Experimentally, the (110) surface of InP (F-43m) has an electron affinity of 4.38 eV (single crystal, (110) face, photoelectric threshold minus gap).
Task: estimate the HSE06@PBE result for the (110) facet of zinc blende InP (10.4 Å thick film).
Answer: electron affinity 3.9 eV

Task: estimate the PBE result for the Sb_Cd defect in ordered Cd0.5Zn0.5S in P3m1, no. 156 (doped with 25% antimony) (remark: doubtful).
Answer: calculated widest gap near the Fermi level 0.978 eV

Task: estimate the PBEsol result for ordered Ge0.5Si0.5O2 in Cmmm, no. 65 (-1.5% (001) epitaxial strain, {001} in tetragonal indexing).
Answer: lattice constant a 5.971 Å, lattice constant b 6.037 Å and lattice constant c 2.826 Å

Q: What does MACE-MPA-0 (machine-learned potential) give for ScAl3N4 in Pm-3m?
A: The volume is 9 Å³ per atom.

Q: What does r²SCAN+D3(BJ) give for the P_Se defect (site 2 of 2) in ordered WS0.5SeTe0.5 in P3m1, no. 156 (doped with 25% phosphorus)?
A: The lattice constant a is 3.315 Å, the lattice constant c is 13.00 Å, the mean distance from the doped site to its 3 nearest neighbours is 2.381 Å and the change in volume per atom is -1.426 %.

Q: What does PBE give for the (11-20) facet of ordered Ga0.5Al0.5P0.5Sb0.5 in R3m, no. 160 (8.3 Å thick film)?
A: The ionization energy is 5.0 eV.

Q: What does PBE+D3(BJ) give for ordered Ga0.5Al0.5Sb in R3m, no. 160?
A: The formation energy is -0.1 eV per atom.

Task: estimate the LDA result for a neutral H interstitial in Ge3N4 in P31c (28-atom cell, N-rich) (remark: doubtful: it includes the strain energy of another functional's geometry).
Answer: formation energy 1.3 eV

Task: estimate the PBEsol result for Co1 Ni2 Rh3 in R32, no. 155.
Answer: volume 12 Å³ per atom

Q: What does MACE-MPA-0 (machine-learned potential) give for the (11-20) facet of Cd1 N2 Si1 in R3m, no. 160 (7.9 Å thick film)?
A: The surface energy is 0.4 J/m².

Task: estimate the PBE+D3 result for the neutral V_Bi defect (site 1 of 5) in Bi5 Sb1 Se1 Te5 in P3m1, no. 156 (supercell size: 36 atoms, reference: pure elements) (remark: doubtful: it includes the strain energy of another functional's geometry).
Answer: formation energy 1.5 eV

Q: What does PBEsol give for Al substituting for Zn in CdZnSe2 in P-4m2 (1 in 8)?
A: The lattice constant a is 4.144 Å, the lattice constant c is 5.960 Å, the mean distance from the doped site to its 4 nearest neighbours is 2.439 Å and the change in volume per atom is 1.406 %.

Q: What does r2SCAN give for the (110) surface of L10 NiFe in P4/mmm (7.0 Å film)?
A: The work function is 4.6 eV.

Task: estimate the PBEsol result for ordered W0.5Mo0.5PAs in Cm, no. 8.
Answer: density of states within about 0.4 eV of the Fermi level 0.228 states/eV per atom, shear modulus (Hill average) 120.7 GPa, Young's modulus (Hill average) 295.6 GPa and Poisson's ratio (Hill average) 0.225

In the lab, bulk InN (zincblende, F-43m) shows a band gap of 0.61 eV (direct).
Task: estimate the PBEsol result for the (110) facet of zinc blende InN (7.0 Å thick film).
Answer: calculated band gap 0.7 eV

Q: What does PBEsol give for the (100) facet of Co1 Li1 O4 P1 in I-4, no. 82 (11.9 Å thick film)?
A: The largest spin moment on one atom is 2.545 μB.

Q: What does PBEsol give for the Ti_V defect in N2 V1 W1 in Pmm2, no. 25 (1 in every 8 substituted)?
A: The substitution energy is -1.3 eV.

Task: estimate the PBEsol result for the P_S defect (6-fold site) in a sheet of Bi2 Ge1 S2 Te2 (1 in every 8 substituted) (remark: doubtful: the moment doesn't fit the electron count, so bands are partly filled on this k-mesh).
Answer: net spin moment of the cell 0.771 μB and largest spin moment on one atom 0.045 μB

Task: estimate the HSE06@PBE result for the (100) facet of B2 Mg1 O6 Sr2 in C2/m, no. 12 (12.0 Å thick film).
Answer: ionization energy 5.8 eV

Experiment gives bulk In1 S1 (β, orthorhombic) a smallest direct gap of 2.58 eV.
Q: What does HSE06 give for a sheet of In1 S1 in P63/mmc, no. 194 (3L)?
A: The calculated smallest direct gap is 2.086 eV.

Q: What does r²SCAN+rVV10 give for the (11-20) surface of Zn2SSe in R3m (3.9 Å film)?
A: The calculated smallest direct gap is 3.097 eV.

Q: What does PBE give for a vanadium-for-Nb substitution in Nb2 P3 Ta1 in P-6m2, no. 187 (1 in every 8 substituted)?
A: The substitution energy is 0.6 eV.

Q: What does rev-vdW-DF2 give for a neutral Ni-on-Pt antisite in PtNiTe2 in R3m (under +1.5% of biaxial strain in the (0001) plane, 28-atom cell, from the pure elements)?
A: The formation energy is 0.4 eV.

Q: What does PET-OMat-S (machine-learned potential) give for Hg1 Sn1 Ti2 in Pmmm, no. 47?
A: The formation energy is -0.2 eV per atom.

Task: estimate the r2SCAN result for the (110) facet of B2 VFe (8.0 Å thick film) (remark: doubtful).
Answer: density of states within about 0.2 eV of the Fermi level 0.915 states/eV per atom, spin polarisation near the Fermi level -11.26 % and largest spin moment on one atom 2.038 μB

Q: What does PBE give for the (11-20) surface of RhCo in P-6m2 (6.6 Å film)?
A: The mean distance to the nearest neighbour is 2.478 Å, the distance between the film's outermost nuclei is 5.288 Å and the shortest distance between two atoms is 2.394 Å.

Q: What does PBE give for the Si_P defect in ordered In0.5Ga0.5P0.5Sb0.5 in P3m1, no. 156 (biaxially strained by +2% in the ordered crystal's own (0001) plane, 1 out of 9)?
A: The density of states within about 0.4 eV of the Fermi level is 0.167 states/eV per atom.

Task: estimate the PBEsol result for the neutral V_Cl defect in As1 Cl3 Sr3 in Pm-3m, no. 221 (supercell of 28 atoms).
Answer: mean outward shift of the defect site's first shell of neighbours 0.032 Å and largest shift of a host atom 0.032 Å

Q: What does PBE give for TiWN2 in Cm?
A: The lattice constant a is 7.489 Å, the lattice constant b is 2.878 Å and the lattice constant c is 7.482 Å.

Experimentally, KTcO4 (I41/a) has a volume of 16.99 Å³/atom (diffraction).
Q: What does revPBE give for scheelite-type KTcO4?
A: The volume is 20 Å³ per atom.

Task: estimate the r2SCAN result for the (100) facet of Pt3 Ta1 in Pmmn, no. 59 (4.6 Å thick film).
Answer: density of states within about 0.2 eV of the Fermi level 0.818 states/eV per atom

Experiment gives TaN (phase not stated) a work function of 4.3 eV (film, approximate, gate metal).
Task: estimate the PW91 result for the (11-20) surface of theta-TaN in P-6m2 (5.9 Å film).
Answer: work function 4.4 eV